Computed values

We ran SevenNet-0 (machine-learned potential) on NaBi (space group P4/mmm) and found that its K0 is 23 GPa. We ran PBE on byströmite (magnesium antimonate) (+3% (001) biaxial strain, out-of-plane dimension fixed) and found that its theoretical Eg^dir is 0.634 eV. In experiments on unstrained MgSb2O6 (P42/mnm), the band gap is 4.05 eV (powder, UV-vis diffuse reflectance). When InAl5As6 (space group P3m1) is calculated with AM05 (remark: doubtful), the electron effective mass m* is 0.33 m₀. When PtNi3Ga4 (space group R3) is calculated with PBE, the enthalpy of formation is -0.5 eV/atom. When ScNbSn2 (space group Pmn2_1) is calculated with PET-OMat-S (machine-learned potential), the enthalpy of formation is -0.2 eV/atom. When FeB (space group Pnma) (-1% biaxial strain in the (010) plane) is calculated with PBEsol, the net magnetization is 0.5 μB/atom. Measurements on unstrained FeB (FeB type, Pnma) find a saturation moment per atom of 0.56 μB (bulk magnetic measurements). When WRe (space group Cmmm) (+2% biaxial strain in the (100) plane) is calculated with SevenNet-l3i5 (machine-learned potential), the ΔE vs. the undeformed cell is 7.919 meV atom⁻¹ and the average in-plane stress (tensile positive) is 4.119 GPa. When In2GaSb3 (space group Cm) is calculated with MACE-MPA-0 (machine-learned potential), the volume is 34 A^3/atom. We ran HSE06@PBE on K2Li3GaO4 (space group P2_1/c) (-0.8% (001) biaxial strain) and found that its theoretical Eg^dir is 5.162 eV. We ran r2SCAN on HfZr2TiS8 (space group P-4m2) and found that its theoretical Eg^dir is 0.602 eV. We ran PBE on TaV2CN2 (space group Amm2) (-2.4% biaxial strain in the (001) plane, other dimensions held) and found that its electronic DOS in a window of about ±0.2 eV centered on the Fermi energy is 0.570 states/eV per atom, its ΔE vs. the undeformed cell is 30.23 meV atom⁻¹ and its average in-plane stress (tensile positive) is -21.83 GPa. When Zn2SSe (space group P3m1) (uniaxial [11-20] strain of +1%) is calculated with PBE (remark: without LO-TO splitting), the top zone-centre optical mode is 284 1/cm. When In2AsSb (space group P-4m2) is calculated with LDA, the minimum optical phonon frequency ω_min at the Γ point (imaginary modes negative) is 44.55 1/cm. We ran r2SCAN+rVV10 on Ti6GaSb (space group P-6m2) (at 2.5 GPa) and found that its electronic DOS in a window of about ±0.2 eV centered on the Fermi energy is 0.921 states/eV per atom. When ZnHgSSe (space group R3m) (-0.5% (0001) biaxial strain) is calculated with PBEsol, the length of lattice vector a is 4.049 Å, the lattice constant c is 20.05 Å, the theoretical density is 6.600 g/cm3, the average nearest-neighbor distance ⟨dNN⟩ is 2.400 Å, the shortest Hg–neighbor distance in the first coordination shell is 2.533 Å and the maximum first-shell bond length around mercury is 2.627 Å. When Ba4Ta2O9 (space group P63/m) (-2.4% biaxial strain in the (0001) plane) is calculated with PBEsol, the relative change in the (0001) interplanar spacing is 2.481 %.